Simulation summary

vdW-DF-cx run on SrGe2 (space group P-3m1) finished: atomic volume = 24.9 Å3/atom [observed: volume 25.11 Å³/atom (diffraction)]
r²SCAN run on intermetallic Mn4Fe2Ga3 (space group No. 164) finished: atomic volume = 13.6 Å3/atom
r²SCAN run on lithium thallium molybdenum oxide LiTl3Mo2O8 (space group No. 186) finished: atomic volume = 17.6 Å3/atom [observed: volume 17.64 Å³/atom (298 K, diffraction)]
r²SCAN run on InAl3As4 (space group P-43m) finished: atomic volume = 24.1 Å3/atom
HSEsol run on Hg3CdTe4 (space group P-43m) finished: atomic volume = 34.0 Å3/atom
r²SCAN run on κ-Al2O3 finished: atomic volume = 9.0 Å3/atom [observed: volume 9.03 Å³/atom (diffraction)]
HSEsol run on Ruddlesden-Popper Ca3Ti2O7 finished: atomic volume = 11.6 Å3/atom
r²SCAN run on orthorhombic MnCoSi (space group Pnma) finished: atomic volume = 12.0 Å3/atom [observed: volume 12.27 Å³/atom (diffraction)]
r²SCAN run on Cl1 N1 Zn2 (space group No. 33) finished: atomic volume = 16.9 Å3/atom
HSE06 run on mercury titanium oxide Hg2TiO4 (space group No. 95) finished: atomic volume = 13.6 Å3/atom
r2SCAN+U run on CaCuF4 (space group I4/mcm) finished: atomic volume = 12.4 Å3/atom [observed: volume 12.43 Å³/atom (diffraction)]
r2SCAN+rVV10 run on neodymium erbium telluride Nd6ErTe8 (space group No. 225) finished: atomic volume = 33.4 Å3/atom
r²SCAN run on intermetallic MnCo5 (space group No. 189) finished: atomic volume = 11.2 Å3/atom
HSE06 run on Zn2SiO4 phase III finished: atomic volume = 12.6 Å3/atom [observed: Zn2SiO4 (R-3): volume 12.42 Å³/atom (diffraction)]
r²SCAN run on intermetallic Ba5CdAl5 (space group No. 187) finished: atomic volume = 33.2 Å3/atom
r²SCAN run on scandium aluminum oxide ScAlO3 (space group No. 161) finished: atomic volume = 9.7 Å3/atom [observed: ScAlO3 (Pnma): volume 9.30 Å³/atom (293 K, diffraction)]